## W3TaS2Se4Te2 in No. 156
rev-vdW-DF2 results
mean atomic volume: 21.4 Å³/atom

## Sn2TiO4 in P42/mbc, +3% uniaxial strain along [110]
r2SCAN results
mean atomic volume: 15.7 Å³/atom

## CsCdCoH6 in No. 149
PET-OMat-S (machine-learned potential) results
mean atomic volume: 14.0 Å³/atom

## Ca3Au2Zn2Sb4 in No. 164, under biaxial strain of +1.2% in the (0001) plane
PBEsol results
mean atomic volume: 25.1 Å³/atom

## Ti2VNi3 in R-3m, +1% uniaxial strain along [1-100]
PET-MAD-S 1.6 (machine-learned potential) results
mean atomic volume: 12.9 Å³/atom

## Ca7Bi3O2 in No. 139, under biaxial strain of +1.6% in the (001) plane
PBEsol results
mean atomic volume: 24.7 Å³/atom

## BaZrS4 in No. 15
r2SCAN results
mean atomic volume: 30.2 Å³/atom

## carbon diselenide in No. 136, pressurized to 2 GPa
PET-MAD-S 1.6+D3(BJ) (machine-learned potential) results
mean atomic volume: 25.0 Å³/atom

## lutetium tantalate in No. 36
PBEsol results
mean atomic volume: 13.0 Å³/atom
expt.: LuTaO4 (P2/c): volume = 11.92 Å³/atom (diffraction)

## Ga2Al2B3N7 in Imm2
r2SCAN results
mean atomic volume: 8.6 Å³/atom

## YLu2TaO7 in Cmcm, +1.5% biaxial strain in the (001) plane
PBEsol results
mean atomic volume: 12.9 Å³/atom

## PdPt2Si4 in No. 166, under biaxial strain of -2.4% in the (0001) plane
r2SCAN results
mean atomic volume: 15.4 Å³/atom

## Cs2Rh2NiS4 in No. 69
PBEsol results
mean atomic volume: 24.5 Å³/atom

## Ag3PSe4 in No. 31, under biaxial strain of +1.6% in the (100) plane
HSE06 results
remark: doubtful: this method may have relaxed the cell to another structure than the given one
mean atomic volume: 25.6 Å³/atom

## CoPtPd2 in I-4m2
PBEsol results
mean atomic volume: 13.8 Å³/atom

## RbPaF6 in Cmme
r2SCAN+D3(BJ) results
mean atomic volume: 19.1 Å³/atom
expt.: volume = 17.73 Å³/atom (diffraction)

## V6WSi in No. 200
BEEF-vdW results
mean atomic volume: 13.7 Å³/atom

## A7 phosphorus in No. 166, under biaxial strain of -2% in the (0001) plane
rev-vdW-DF2 results
mean atomic volume: 15.9 Å³/atom
expt.: unstrained P (Cmce): volume = 19.03 Å³/atom (293 K, diffraction)

## NaInAsH in P63mc
r2SCAN results
mean atomic volume: 21.2 Å³/atom

## Sr4OSe3 in P4/mmm
HSE06 results
mean atomic volume: 28.0 Å³/atom

## Ba2SO in No. 9
HSE06 results
mean atomic volume: 28.9 Å³/atom

## Cd4HgSTe4 in No. 160
Stillinger-Weber (force field) results
mean atomic volume: 31.9 Å³/atom

## calcium carbide in No. 2, relaxed from P-1 polymorph 2
PET-MAD-S 1.6 (machine-learned potential) results
remark: doubtful
mean atomic volume: 16.6 Å³/atom
expt.: CaC2 (Pn-3m): volume = 15.68 Å³/atom (diffraction)

## C2ZnN2 in I-42d
rVV10 results
remark: doubtful: it relaxed to a cell whose proportions differ from the given one's by over 8%
mean atomic volume: 19.2 Å³/atom